Formula & Symmetry & Case & Theory & Mean atomic volume [Å3/atom] & experiment \\
\hline
CaCuO$_{2}$ & P4/mmm, tetragonal & - & HSE06 & 12 & - \\
shandite Co$_{3}$Sn$_{2}$S$_{2}$ & - & -0.5% biaxial strain in the (10-10) plane & PET-OMat-S (machine-learned potential) & 16 & unstrained Co3Sn2S2 (R-3m): volume 15.54 Å³/atom (diffraction) \\